Benchmark for C18H8N4Se2Te2 (P-1)

### Volume
| source | value | notes |
|---|---|---|
| r2SCAN+rVV10 | 13.01 Å³/atom | calculated |
| lab | 13.64 Å³/atom | 296 K, diffraction |